Computed values

Within PBE+U, PtFe2O4 in Imma is found to have a max. atomic spin moment m_s of 3.720 Bohr magnetons.
Within PBE, τ-Ni₂₁Sc₂B₆ is found to have a max. atomic spin moment m_s of 0.000 Bohr magnetons.
Within WC, rutile FeF₂ (+2% [100] uniaxial strain) is found to have a max. atomic spin moment m_s of 3.486 Bohr magnetons, a strain energy per atom of 0.421 meV atom⁻¹ and an applied uniaxial stress (σ > 0 for tension) of 0.838 GPa. As measured, unstrained FeF2 (P42/mnm) has an ordered moment of 4 μB (for Fe, 23 K).
crednerite (MnCuO₂) was studied in PBE, where its max. atomic spin moment m_s equals 3.641 Bohr magnetons. Experimentally, it has an ordered moment of 3.03 μB (for Mn, roughly, at 4 K, by neutron diffraction, on a powder).
trigonal ReMo₂S₆ in P3m1, no. 156 (external pressure of 2 GPa) was studied in r²SCAN+rVV10 (remark: doubtful), where its max. atomic spin moment m_s equals 0.756 Bohr magnetons.
rhombohedral MnCsAs₃O₉ in R3, no. 146 was studied in PBE+U, where its max. atomic spin moment m_s equals 4.620 Bohr magnetons.
Within PBE, trigonal Mn₂Cd₄S₃Se₃ in P3m1, no. 156 (cell parameters taken from Cd₄Zn₂S₃Se₃) is found to have a max. atomic spin moment m_s of 4.761 Bohr magnetons.
rhombohedral Ni₃ZnO₄ in R3̄m, no. 166 ((0001) plane strained biaxially by +2%, remaining dimensions unchanged) was studied in PBEsol+U, where its max. atomic spin moment m_s equals 1.717 Bohr magnetons.
Within r²SCAN+rVV10, orthorhombic CoPtFeMn in Pmmm, no. 47 is found to have a max. atomic spin moment m_s of 3.448 Bohr magnetons.
tetragonal Co₄Mg₁₇Ba₂ in I4̄2m, no. 121 was studied in PBE, where its max. atomic spin moment m_s equals 0.000 Bohr magnetons.
Within PBE, tetragonal Ru₂EuGe₂ in I4/mmm, no. 139 is found to have a max. atomic spin moment m_s of 6.463 Bohr magnetons.
Within PBE+U, rhombohedral Ti₃CoNa₂O₈ in R3, no. 146 is found to have a max. atomic spin moment m_s of 2.660 Bohr magnetons.
Within PBEsol, rhombohedral Ti₂CoZnCa₆O₁₂ in R32, no. 155 is found to have a max. atomic spin moment m_s of 2.439 Bohr magnetons.
Within LAK, cubic MoNiPb₂O₆ in Fm3̄m, no. 225 is found to have a max. atomic spin moment m_s of 1.708 Bohr magnetons.
HfTi2VO8 in Cmmm (+1.6% biaxial strain in the (010) plane) was studied in PBEsol, where its max. atomic spin moment m_s equals 0.705 Bohr magnetons.
Within PBEsol, rhombohedral Fe₂BiLaO₆ in R3, no. 146 (ferromagnetic (0001) planes stacked antiferromagnetically) is found to have a max. atomic spin moment m_s of 3.399 Bohr magnetons and an energy difference E − E(FM start) of -12.81 meV per Fe atom.